DFT results

Compound & Symmetry & Case & observed & Theory & Calculated E_g (direct) [eV] \\
\hline
copper aluminum ditelluride & Pm & sheet, 3L & bulk CuAlTe2 (I-42d): band gap 2.06 eV & rVV10 & 0.846 \\